Calculated properties

When quaternary Heusler MnFeCoGa is calculated with OFR2, the magnetic moment is 1.21 μB per atom. Measurements on it find a saturation moment per atom of 0.8025 μB (5 K, SQUID magnetometry). When RbNdS2 (#166) is calculated with DFT (PBEsol), the magnetic moment is 0.75 μB per atom. When Tl2VI5Br (I4mm) is calculated with DFT (PBEsol), the magnetic moment is 0.11 μB per atom. When MnRh2Pt6 (#12) (on the lattice of MnRh2Ni6) is calculated with hybrid DFT (HSE06), the magnetic moment is 0.49 μB per atom. We ran r2SCAN+rVV10 on skutterudite EuRu4Sb12 and found that its magnetic moment is 0.37 μB per atom. As measured, EuRu4Sb12 (Im-3) has a saturation moment per atom of 0.3647 μB (polycrystal, 2.1 K, magnetisation). When ordered Hf0.5Zr0.5CoPtZn (#115) is calculated with PBEsol+SOC, the magnetic moment is 0.23 μB per atom. When Fe3Al (I4/mmm) (-1% biaxial strain in the (001) plane) is calculated with DFT (PBEsol), the magnetic moment is 1.44 μB per atom. Measurements on unstrained Fe3Al (Fm-3m) find a saturation moment per atom of 1.3 μB. We ran LDA+U on rhodochrosite (MnCO3) (R-3c) (+2% uniaxial strain along [0001]) and found that its magnetic moment is 0.00 μB per atom. We ran hybrid DFT (HSE06) on Fe3Pt2Ni (#12) (at 6 GPa) and found that its magnetic moment is 1.86 μB per atom. When Co2Si (Fm-3m) is calculated with hybrid DFT (HSE06), the magnetic moment is 0.20 μB per atom. We ran PBE+U on CuNiV2O7 (#5) and found that its magnetic moment is 0.00 μB per atom. When Fe6InGa3Al2 (#8) is calculated with PBEsol+SOC, the magnetic moment is 0.84 μB per atom. We ran WC on Pt2NiGa (P4/mmm) and found that its magnetic moment is 0.00 μB per atom. When CsOsBr6 (R-3m) (at 1 GPa) is calculated with rSCAN, the magnetic moment is 0.38 μB per atom. We ran DFT (PBEsol) on CrPt2Ga (#123) and found that its magnetic moment is 0.00 μB per atom. We ran HISS on Ti4CoCu8Al3 (#123) (+1.6% biaxial strain in the (001) plane) (remark: doubtful: the cells may be in different spin or electronic states, so their differences needn't come from the stated change) and found that its magnetic moment is 0.41 μB per atom.